With CHGNet 0.3.0 (machine-learned potential), we obtain for D022 TaAl3 (space group I4/mmm, no. 139) (at 4 GPa) a cell volume per atom of 15.4 A^3/atom. In experiments on TaAl3 (I4/mmm) at ambient pressure, the volume is 15.75 Å³/atom (293 K, diffraction). Calculations on TiPt2CoSi4 (space group Pm) (-0.75% uniaxial strain along [010]) with MACE-MPA-0 (machine-learned potential) yield a cell volume per atom of 14.4 A^3/atom. With PET-MAD-S 1.6 (machine-learned potential), we obtain for defect chalcopyrite HgGa2Se4 (space group I-4, no. 82) (-2% biaxial strain in the (110) plane) a cell volume per atom of 25.5 A^3/atom. Calculations on MnO2 (space group P42nm) (+2% biaxial strain in the (001) plane) with DFT (PBE) yield a cell volume per atom of 9.7 A^3/atom. Measurements on unstrained MnO2 (P42/mnm) find a volume of 9.25 Å³/atom (diffraction). With PET-OMat-S (machine-learned potential), we obtain for MnFe4Co2Ni3 (space group P4mm, no. 99) a cell volume per atom of 11.1 A^3/atom. With DFT (PBEsol), we obtain for CuAlO2 (space group P3m1, no. 156) a cell volume per atom of 10.9 A^3/atom. Measurements on CuAlO2 (R-3m) find a volume of 10.04 Å³/atom (diffraction). With DFT (PBE), we obtain for WV3O8 (space group Pmmm, no. 47) a cell volume per atom of 10.5 A^3/atom. With DFT (PBEsol), we obtain for β-NaS (space group P63/mmc) (+1% biaxial strain in the (0001) plane) a cell volume per atom of 21.9 A^3/atom. Measurements on unstrained NaS (R-3m) find a volume of 26.23 Å³/atom (diffraction). Calculations on Hf3SnO8 (space group Pm-3m) with DFT (PBEsol) yield a cell volume per atom of 10.7 A^3/atom. With r2SCAN meta-GGA, we obtain for WCo2 (space group P-3m1, no. 164) (remark: doubtful) a cell volume per atom of 12.6 A^3/atom. With PBE+D3(BJ), we obtain for WSSe (space group Cm) (+1.6% biaxial strain in the (100) plane) a cell volume per atom of 19.1 A^3/atom. With DFT (PBE), we obtain for CuTl5Se8 (space group P-42m, no. 111) a cell volume per atom of 30.7 A^3/atom. With LAK, we obtain for Zr3GeSn2 (space group Cm) a cell volume per atom of 22.8 A^3/atom. With r2SCAN+rVV10, we obtain for ordered PbS0.5Se0.25Te0.25 (space group Pm, no. 6) a cell volume per atom of 29.7 A^3/atom. Calculations on Pb2SnI6 (space group P-3m1, no. 164) with DFT-LDA yield a cell volume per atom of 37.6 A^3/atom. With PBE+D3(BJ), we obtain for PSe (space group P-3m1, no. 164) a cell volume per atom of 19.3 A^3/atom.